{"formula": "orthorhombic ordered Mg0.25Cd0.75Se0.75Te0.25", "sg": "Pmm2", "case": "(001) in-plane biaxial strain of +0.5%", "xc": "SOGGA", "density of states within about 0.2 eV of the Fermi level [states/eV per atom]": 0.205, "energy relative to the unstrained cell [meV/atom]": 0.320, "mean in-plane stress, positive in tension [GPa]": 0.568}
{"formula": "trigonal Pb2Si5C", "sg": "P3m1", "xc": "vdW-DF-cx", "density of states within about 0.2 eV of the Fermi level [states/eV per atom]": 0.303}
{"formula": "Ti2NbTe4", "sg": "C2/m", "xc": "TM", "density of states within about 0.2 eV of the Fermi level [states/eV per atom]": 0.707, "spin polarisation near the Fermi level [%]": 8.58, "largest spin moment on one atom [μB]": 0.458}
{"formula": "hexagonal Hf6SnBi2", "sg": "P-62m", "case": "-1.5% axial strain in the [0001] direction", "xc": "r2SCAN", "density of states within about 0.2 eV of the Fermi level [states/eV per atom]": 0.408, "energy relative to the unstrained cell [meV/atom]": 2.010, "uniaxial stress, positive in tension [GPa]": -1.771}
{"formula": "rhombohedral NbWS4", "sg": "R3m", "xc": "TPSS", "density of states within about 0.2 eV of the Fermi level [states/eV per atom]": 0.436}
{"formula": "monoclinic RbRuS2", "sg": "C2/c", "case": "pressurized to 6 GPa", "xc": "PBEsol", "remark": "doubtful: the average over energy may be far from the value at the Fermi level itself, and can even change the other way", "density of states within about 0.2 eV of the Fermi level [states/eV per atom]": 0.519}
{"formula": "cubic IrMo7", "sg": "Fm-3m", "xc": "PBEsol", "density of states within about 0.2 eV of the Fermi level [states/eV per atom]": 1.053}
{"formula": "Sc4AsSe4", "sg": "C2/m", "xc": "TPSS", "density of states within about 0.2 eV of the Fermi level [states/eV per atom]": 0.275}
{"formula": "L10 NiPt", "case": "strained +3% in shear between [001] and [100]", "xc": "v2-sregTM", "density of states within about 0.2 eV of the Fermi level [states/eV per atom]": 1.060, "mean Fermi velocity [10⁵ m/s]": 3.919, "spin polarisation near the Fermi level [%]": -54.57, "largest spin moment on one atom [μB]": 0.795, "measured": "unstrained Ni0.5Pt0.5 (alloy, Fm-3m): ordered moment = 0.28 μB (for Ni, magnetic diffuse neutron scattering)"}
{"formula": "WC-type ruthenium monoboride", "case": "under uniaxial strain of +1.6% in the [11-20] direction, other dimensions fixed", "xc": "TPSS", "density of states within about 0.2 eV of the Fermi level [states/eV per atom]": 0.294, "mean Fermi velocity [10⁵ m/s]": 6.345}
{"formula": "TiZnCd2", "sg": "P4/mmm", "case": "on the lattice of TiZnIn2", "xc": "LDA (VWN)", "density of states within about 0.2 eV of the Fermi level [states/eV per atom]": 0.956, "mean Fermi velocity [10⁵ m/s]": 3.104, "largest spin moment on one atom [μB]": 0.000}
{"formula": "rhombohedral Sc2SiS", "sg": "R-3m", "xc": "LAK", "density of states within about 0.2 eV of the Fermi level [states/eV per atom]": 0.235, "mean Fermi velocity [10⁵ m/s]": 5.138}